We ran PET-MAD-S 1.6 (machine-learned potential) on Mg2SeTe in P4/mmm and found that its atomic volume is 23.5 Å^3/atom.
When Mg2NbCu3 in P4/mmm is calculated with PBEsol, the near-Fermi-level density of states (DOS, window half-width ≈ 0.2 eV) is 0.439 states/eV per atom, the Voigt–Reuss–Hill shear modulus is 44.40 GPa, the VRH-averaged elastic modulus E is 116.2 GPa, the C11 is 130.1 GPa, the C12 is 86.76 GPa and the C13 is 85.69 GPa.
We ran PBEsol on Ag2HgCl2Br2 in C2 and found that its B_0 is 10 GPa.
We ran PET-MAD-S 1.6 (machine-learned potential) on Nb2Ge in P4/nmm and found that its heat of formation is -0.44 eV/atom.
We ran r2SCAN on Sc4Ag4Al3In in Imm2 and found that its atomic volume is 19.3 Å^3/atom.
When HfPtPdCu in I-4m2 (biaxial ε_∥ = +1.6%, (001) plane) is calculated with HSE06 (remark: doubtful), the strain energy is 4.797 meV per atom.
When Mg2AgGaSe4 in I-42m is calculated with PBEsol, the orientationally averaged effective hole mass (harmonic average) is 0.409 m_e, the Voigt–Reuss–Hill shear modulus is 16.19 GPa, the VRH-averaged elastic modulus E is 44.07 GPa, the C11 is 67.49 GPa and the C12 is 48.04 GPa.
We ran rVV10 on Ru2Co3 in C2/m and found that its near-Fermi-level density of states (DOS, window half-width ≈ 0.4 eV) is 1.310 states/eV per atom, its spin polarisation in the vicinity of the Fermi level is -29.07 % and its largest single-site spin moment (m_max) is 1.662 μB.
When Ta5Pt in C2/m (biaxial ε_∥ = -0.75%, (100) plane) is calculated with HSE06, the near-Fermi-level density of states (DOS, window half-width ≈ 0.2 eV) is 0.484 states/eV per atom, the strain energy is 1.977 meV per atom and the average in-plane stress (tensile positive) is -2.442 GPa.
When HfSi3CGe3 in R3m is calculated with PET-OMat-S (machine-learned potential), the atomic volume is 20.1 Å^3/atom.
When Y2FeZnC in P4/mmm (+2.4% uniaxial strain along [110]) is calculated with PET-OMat-S (machine-learned potential), the lowest Γ-point phonon frequency excluding acoustic modes (imaginary reported as negative) is 42.51 cm-1.
We ran PBEsol on CsLi2Sb in R-3m and found that its atomic volume is 31.2 Å^3/atom.
We ran r2SCAN on MgAg2GeS4 in P-42m and found that its C33 is 79.14 GPa, its C44 is 23.58 GPa, its Hill-averaged Poisson ratio is 0.369, its speed of sound (longitudinal, polycrystalline) is 4.532 km/s, its shear sound speed (polycrystalline) is 2.063 km/s and its θ_D from elastic constants is 245.9 K.
When ZrAuZn4 in P6/mmm (+1.6% biaxial strain in the (11-20) plane) is calculated with PET-MAD-S 1.6 (machine-learned potential), the strain energy is 4.324 meV per atom and the average in-plane stress (tensile positive) is 2.668 GPa.
In experiments on unstrained InN (P63mc), the volume is 15.39 Å³/atom (diffraction). We ran PBEsol on InN (biaxial ε_∥ = -4.5%, (10-10) plane) and found that its atomic volume is 14.8 Å^3/atom.
We ran PBEsol on BaIr2BAs in I4mm and found that its ρλ figure of merit for basal-plane transport is 32.87 10⁻¹⁶ Ω m², its (ρλ)_c is 27.40 10⁻¹⁶ Ω m², its Hill-averaged Poisson ratio is 0.245, its speed of sound (longitudinal, polycrystalline) is 4.158 km/s, its shear sound speed (polycrystalline) is 2.415 km/s and its θ_D from elastic constants is 300.1 K.